Calculated properties

Q: What does GW (G0W0 from PBE) give for WSSe [P3̄m1, No. 164] (+4.5% shear strain between [1-100] and [11-20])?
A: The calculated E_g^dir is 2.161 eV.
In the lab, WSSe (alloy, P63/mmc) shows an optical gap of 1.77 eV (1 layer, micro-photoluminescence peak).

Task: estimate the PBEsol+D3(BJ) result for Cd2TeSe [P-4m2] (-1.5% biaxial strain in the (001) plane).
Answer: calculated E_g^dir 0.568 eV